Computed values

## orthorhombic YNiAl$_2$ [Cmcm]
optB86b-vdW results
volume: 18 Å3/atom

## monoclinic CeMoO$_4$Cl [Pc]
BLYP results
volume: 17 Å3/atom
experiment: volume 15.71 Å³/atom (297 K, diffraction)

## L21 Ru$_2$MnGa
DFT (PBEsol) results
volume: 13 Å3/atom

## monoclinic CrP$_4$ [C2/c]
optB86b-vdW results
volume: 15 Å3/atom

## orpiment (As$_2$S$_3$)
rVV10 results
volume: 24 Å3/atom
experiment: volume 23.38 Å³/atom (diffraction)

## α-quartz GeO$_2$
DFT (PBEsol) results
volume: 14 Å3/atom
experiment: volume 13.54 Å³/atom (298 K, diffraction)

## corundum-type Mg$_4$Nb$_2$O$_9$
B3LYP results
volume: 11 Å3/atom
experiment: volume 10.79 Å³/atom (diffraction)

## B20 MnSi
vdW-DF-cx results
volume: 11 Å3/atom
experiment: volume 11.82 Å³/atom (diffraction)

## tetragonal WSi2 [I4/mmm]
rVV10 results
volume: 14 Å3/atom
experiment: volume 13.48 Å³/atom (diffraction)

## monoclinic La$_2$Ti$_2$O$_7$
r2SCAN0 results
volume: 13 Å3/atom
experiment: volume 12.65 Å³/atom (diffraction)

## ThSi2 [P6/mmm]
rVV10 results
volume: 21 Å3/atom
experiment: volume 19.35 Å³/atom (diffraction)

## cubic Cs$_2$KMnF$_6$ [Fm$\bar{3}$m]
PBE+D3 results
volume: 19 Å3/atom

## β-K$_2$SO$_4$
r2SCANh results
volume: 15 Å3/atom
experiment: volume 15.22 Å³/atom (100 K, diffraction)

## tetragonal Pb$_2$MnO$_4$ [P$\bar{4}$2$_1$c]
RPBE results
volume: 17 Å3/atom
experiment: volume 14.98 Å³/atom (diffraction)

## Th3Si2 [P4/mbm]
r2SCAN-L results
volume: 26 Å3/atom
experiment: volume 25.50 Å³/atom (diffraction)

## pyrite-type RuS2 [Pa-3]
r2SCAN meta-GGA results
volume: 15 Å3/atom
experiment: volume 14.72 Å³/atom (diffraction)

## chalcopyrite AgAlS$_2$ [I$\bar{4}$2d]
revPBE results
volume: 22 Å3/atom
experiment: volume 20.80 Å³/atom (diffraction)

## monazite-type CePO$_4$
PBE0 results
volume: 13 Å3/atom
experiment: volume 12.37 Å³/atom (diffraction)

## rhombohedral NaYbS$_2$ [R$\bar{3}$m]
vdW-DF3-opt2 results
volume: 22 Å3/atom
experiment: volume 21.68 Å³/atom (293 K, diffraction)

## monoclinic Ba$_2$GaSe$_4$ [P2$_1$/c]
MS2 results
volume: 31 Å3/atom

## Cu3Au-type HfRh$_3$
revPBE results
volume: 16 Å3/atom
experiment: volume 14.96 Å³/atom (diffraction)

## orthorhombic PdS$_2$
PBE0 results
volume: 22 Å3/atom
experiment: volume 18.99 Å³/atom (diffraction)

## rhombohedral RbTi$_2$(PO$_4$)$_3$ [R$\bar{3}$c]
PBEsol, at 300 K with vibrations, on the crystal relaxed again in that results
volume: 13 Å3/atom
experiment: volume 12.97 Å³/atom (295 K, diffraction)

## monoclinic Ca$_4$PrO(BO$_3$)$_3$ [Cm]
r2SCAN meta-GGA results
volume: 13 Å3/atom
experiment: volume 13.05 Å³/atom (296 K, diffraction)

## monoclinic Re$_4$Si$_7$ [Cm]
PBE0 results
volume: 14 Å3/atom

## orthorhombic BaCoF$_4$ [Cmc2$_1$]
r2SCAN+D3 results
volume: 15 Å3/atom
experiment: volume 15.11 Å³/atom (296 K, diffraction)

## B2 LaMg [Pm$\bar{3}$m]
LAK results
volume: 33 Å3/atom
experiment: volume 31.05 Å³/atom (diffraction)

## CdP4 [P21/c]
revPBE+D3 results
volume: 20 Å3/atom
experiment: volume 20.67 Å³/atom (diffraction)

## MgAl2O4 spinel [Fd-3m]
r2SCAN meta-GGA results
volume: 9 Å3/atom
experiment: volume 9.42 Å³/atom (diffraction)

## MgIn2S4 [Imma]
revPBE+D3 results
volume: 22 Å3/atom
experiment: MgIn2S4 (Fd-3m): volume 21.80 Å³/atom (diffraction)

## tetragonal TlCuSe$_2$ [I$\bar{4}$2d]
vdW-DF3-opt2 results
volume: 26 Å3/atom
experiment: volume 24.81 Å³/atom (diffraction)

## monoclinic Na$_2$CdGe$_2$Se$_6$ [Cc]
LAK results
volume: 29 Å3/atom
experiment: volume 27.11 Å³/atom (296 K, diffraction)